DFT results

Task: estimate the r2SCAN+D3 result for beta-iron(II) sulphate (remark: D3 may have made this false).
Answer: Fe spin moment 3.38 Bohr magnetons
As measured, FeSO4 (CrVO4 type, Cmcm) has an ordered moment of 4.1 μB (for Fe).

Task: estimate the vdW-DF3-opt2 result for tetragonal ferrous telluride.
Answer: Fe spin moment 2.03 Bohr magnetons
In the lab, FeTe (P4/nmm) shows an ordered moment of 2.3 μB (for Fe, approximate).

Q: What does PBEsol with its own U and V give for orthorhombic perovskite samarium ferrite (using the r2SCAN+U-optimized structure) (remark: 4f moments left out)?
A: The Fe spin moment is 3.89 Bohr magnetons.
Measurements on SmFeO3 (Pnma) find an ordered moment of 3.692 μB (single crystal, for Fe, single-crystal neutron diffraction at 300 K).

Task: estimate the revPBE result for spinel iron thiochromite [Fd-3m].
Answer: Fe spin moment 3.04 Bohr magnetons and Cr spin moment 2.62 Bohr magnetons
In the lab, it shows an ordered moment of 3.69 μB (for Fe, 4 K, neutron powder diffraction) and an ordered moment of 2.9 μB (for Cr, 4.2 K, neutron powder diffraction).

Q: What does r2SCAN+D4 give for mullite-type Bi₂Fe₄O₉?
A: The Fe spin moment is 3.81 Bohr magnetons and the O spin moment is 0.20 Bohr magnetons.
In the lab, it shows an ordered moment of 3.52 μB (single crystal, for Fe, 15 K, single-crystal neutron diffraction).

Task: estimate the r2SCAN+U result for LiFePO4 [Pnma].
Answer: Fe spin moment 3.46 Bohr magnetons
Experimentally, it has an ordered moment of 3.93 μB (olivine, single crystal, for Fe, 10 K, single-crystal neutron diffraction).

Task: estimate the revPBE+D3 result for hexagonal iron monogermanide [P6/mmm].
Answer: Fe spin moment 1.44 Bohr magnetons
When FeGe (P6/mmm) is measured, the ordered moment is 1.5 μB (B35-type hexagonal kagome (CoSn type), single crystal, for Fe, neutron scattering).

Task: estimate the BEEF-vdW result for schafarzikite (FeO₄Sb₂).
Answer: Fe spin moment 3.39 Bohr magnetons
Experiment gives it an ordered moment of 3.8 μB (for Fe, 4.2 K, neutron powder diffraction).

Task: estimate the MS2 result for cubic iron(II) orthogermanate [Fd-3m].
Answer: Fe spin moment 0.00 Bohr magnetons
Experiment gives Fe2GeO4 (Fd-3m) an ordered moment of 3 μB (for Fe, give or take 0.1, in a non-coplanar order with six propagation vectors, by neutron diffraction, on a single crystal).

Task: estimate the DFT-r2SCAN result for orthorhombic iron(III) oxychloride [Pmmn].
Answer: Fe spin moment 3.74 Bohr magnetons

Task: estimate the HSEsol result for inverse spinel ferrous orthotitanate [Imma].
Answer: Fe spin moment 3.42 Bohr magnetons
As measured, Fe2TiO4 (phase not stated) has an ordered moment of 4.2 μB (for Fe, 4.2 K).

Q: What does r2SCAN+rVV10 give for orthorhombic BaFe₂Se₃ [Pnma]?
A: The Fe spin moment is 3.18 Bohr magnetons.
Experimentally, BaFe2Se3 (Pnma) has an ordered moment of 2.8 μB (orthorhombic Pnma, powder, for Fe, neutron scattering).

Q: What does DFT-PBEsol give for brownmillerite dicalcium ferrite?
A: The Fe spin moment is 3.38 Bohr magnetons.
In the lab, it shows an ordered moment of 4.5 μB (for Fe, 4.2 K).

Task: estimate the B3LYP result for kamiokite (Fe₂Mo₃O₈).
Answer: Fe spin moment 3.44 Bohr magnetons and Mo spin moment 0.01 Bohr magnetons
When it is measured, the ordered moment is 4.6 μB (for Fe, 4.2 K, neutron powder diffraction).

Task: estimate the HSEsol result for ferrosilite (iron(II) metasilicate) [Pbca].
Answer: Fe spin moment 3.46 Bohr magnetons

Q: What does revPBE give for L12-ordered Fe₃Pt?
A: The Fe spin moment is 2.82 Bohr magnetons and the Pt spin moment is 0.40 Bohr magnetons.
In the lab, it shows an ordered moment of 2.7 μB (for Fe) and an ordered moment of 0.5 μB (Cu3Au type, for Pt, 4.2 K, atomically ordered).